Computed values

Within PET-OMAD, quasi-harmonic to first order (on a structure that the potential relaxed and DFT didn't), Cd1 Na2 Se4 Sn1 in P2/m, No. 10 is found to have a MLIP-predicted CLTE at room temperature, averaged over the three axes of 22.3 10⁻⁶/K and an average Grüneisen parameter at room temperature from a machine-learning potential of 1.50.
Within r²SCAN, SbBO4 in I41/amd is found to have an atomic volume of 9.0 A^3/atom.
Within r²SCAN, Sc1 Sn2 in I4$_{1}$/amd, No. 141 is found to have an atomic volume of 23.5 A^3/atom.
Within PBEsol with the coupling to phonons, La7Lu in Fm-3m is found to have an electronic heat capacity coefficient γ$_{el}$ of 56.29 mJ/(mol K²).
Within G₀W₀@r2SCAN (with r2SCAN's spin-orbit coupling added), Ca1 Cl4 Hg1 in P2$_{1}$/c, No. 14 is found to have a theoretical lowest direct G₀W₀ quasiparticle gap including SOC of 4.16 eV and a theoretical G₀W₀+SOC gap difference E$_{g}$(direct) − E$_{g}$(fundamental) of 0.00 eV.
Within Boltzmann equation in PET-MAD, on a structure that the potential relaxed and DFT didn't, F6 La1 Y1 in P$\bar{6}$, No. 174 (temperature: 300) is found to have a wave-like tunneling fraction of κ$_{L}$ at room temperature from the Boltzmann transport equation with a machine learning potential of 6 % and a MLIP-BTE ratio of four-phonon to total scattering for heat-conducting modes at room temperature of 5 %.
Within r²SCAN, CuAu2Zn in Fm-3m is found to have a formation energy of -0.15 eV per atom.
Au2 Si2 Th1 in I4/mmm, No. 139 was studied in r²SCAN, where its hyperbolic bandwidth equals 0.00 eV, its CIELAB chroma C*$_{ab}$ equals 1, its CIELAB lightness equals 79, its a* equals -1, its CIE 1976 colour parameter b* equals 0.00 and its smallest principal plasma frequency ħω_p equals 3.58 eV.
Within r²SCAN, MoNiP8 in P-31c is found to have an atomic volume of 14.8 A^3/atom. Measurements on MoNiP8 (P-31c) find a volume of 14.63 Å³/atom (diffraction).
Within GGA-PBE, As2 La1 Li2 in P$\bar{3}$m1, No. 164 is found to have an atomic volume of 23.3 A^3/atom.
tetragonal YOCl was studied in r²SCAN, where its formation energy equals -3.42 eV per atom. When it is measured, the formation enthalpy is -1020 kJ/mol (powder, 298 K, oxide melt drop solution calorimetry).
Na7 O16 P5 in P1, No. 1 was studied in r2SCAN+rVV10, where its formation energy equals -2.38 eV per atom.
K1 Li1 N6 in I222, No. 23 was studied in r²SCAN, where its magnetic moment equals 0.00 μB/atom.
Within r²SCAN, Li2 N2 Th1 in P$\bar{3}$m1, No. 164 is found to have an ε(0) of 23.7.
Within r²SCAN, Mo1 S2 Ti1 in P$\bar{6}$m2, No. 187 is found to have a phonon-limited resistivity at room temperature along the most conductive direction (r2SCAN) of 27.60 μΩ·cm, a resistivity ratio of the least conductive to the most conductive direction at the r2SCAN level of 1.69, a ρ$_{ph}$(77 K) from Ziman's formula with r2SCAN of 5.55 μΩ·cm, a phonon-limited temperature coefficient of resistivity α (r2SCAN, 300 K) of 0.38 % per K, an electron transport lifetime τ$_{tr}$ at room temperature (Drude model, r2SCAN) of 6.1 fs and an intraband plasma energy at the r2SCAN level of 4.61 eV.
Within r²SCAN, Hg1 S2 Sr1 in C2/m, No. 12 is found to have an atomic volume of 28.7 A^3/atom.
Fe1 O3 Sr2 in Immm, No. 71 was studied in r²SCAN, where its electron density-of-states effective mass equals 2.118 m_0, its smallest principal value of the conduction-band effective mass tensor equals 0.267 m_0, its heaviest principal electron mass equals 6.847 m_0, its CB to CB+1 separation ΔE at the CBM k-point equals 0.53 eV, its valence-band DOS effective mass equals 5.151 m_0 and its lowest hole effective mass in any crystal direction equals 0.603 m_0.
Au1 I4 Na1 O12 in C2, No. 5 was studied in at 0 K, r2SCAN, where its largest linear electro-optic coefficient at constant strain equals 10.68 pm/V, its largest product of refractive index cubed and clamped Pockels coefficient equals 79.5 pm/V and its best-direction ratio of clamped n³r to the dielectric constant along the field equals 8.76 pm/V.
Li10Sc3TeBr17 in P1 was studied in r²SCAN, where its magnetic moment equals 0.00 μB/atom.
Within r²SCAN, Ni1 Si2 Yb1 Zn1 in I$\bar{4}$m2, No. 119 is found to have a ρ(300 K) for 8 nm × 8 nm wire from r2SCAN of 22.0 μΩ·cm.
H4 In1 Th2 in I4/mcm, No. 140 was studied in r²SCAN, where its formation energy equals -0.55 eV per atom.
Mg2NF in I41/amd (temperature: 300) was studied in Boltzmann equation in PET-MAD, on a structure that the potential relaxed and DFT didn't, where its directionally averaged lattice contribution to the thermal conductivity at room temperature (MLFF + BTE) equals 17.78 W/(m·K), its largest eigenvalue of the κ$_{l}$ tensor at room temperature (MLIP + BTE) equals 20.14 W/(m·K), its MLIP-BTE phonon thermal conductivity at room temperature, minimised over all directions equals 13.05 W/(m·K), its anisotropy factor κ$_{lat}$(max)/κ$_{lat}$(min) at room temperature from the BTE with MLIP force constants equals 1.54, its orientation-averaged phonon thermal conductivity at room temperature excluding phonon-isotope scattering (BTE with MLIP force constants) equals 18.21 W/(m·K) and its average fractional linewidth Γ/ω at room temperature from the phonon BTE with an ML potential equals 1.8 %.
Within HSE, Ag1 I4 Sb1 in C2/c, No. 15 is found to have a theoretical E$_{g}$ of 2.37 eV.
K1 O1 Tl1 in R3m, No. 160 was studied in r2SCAN+rVV10, where its ε(0) equals 11.4.
Within r²SCAN, Ca2 Cl1 N1 in R$\bar{3}$m, No. 166 is found to have a formation energy of -1.83 eV per atom.
Br5 Li4 Sc1 Te1 in C2/m, No. 12 was studied in HSE06, of the electrons alone, at long wavelengths, where its n equals 1.995 and its birefringence δ equals 0.293.
As1 Cu1 Mg4 S3 in P3m1, No. 156 was studied in a calculation of effective masses (r2SCAN on HSE06's structure, without spin-orbit coupling), where its mean m* of the heavier charge carrier (r²SCAN) equals 0.33 m_0.
Within r2SCAN, for the best-conducting or the mean polarisation, Ca1 Ge2 Zn2 in I4/mmm, No. 139 (remark: above a zero of ε1 at 0.94 eV that is too damped to count) is found to have a lowest plasmon energy (best-conducting or mean polarization) of 14.25 eV.
Ag2 Li3 Sr1 in P6/mmm, No. 191 was studied in r²SCAN, where its formation energy equals -0.16 eV per atom.
B1 Cl2 Ta2 in P$\bar{3}$m1, No. 164 was studied in r2SCAN+rVV10, where its atomic volume equals 17.1 A^3/atom.
Within r²SCAN, Cl1 Li4 N1 in R$\bar{3}$m, No. 166 is found to have a theoretical minimum direct band gap of 2.46 eV.
Within GGA-PBEsol, Ag1 Cd1 Y1 (11$\bar{2}$1) in P$\bar{6}$2m, No. 189 (another cut) is found to have a surface energy of 1.13 J m⁻².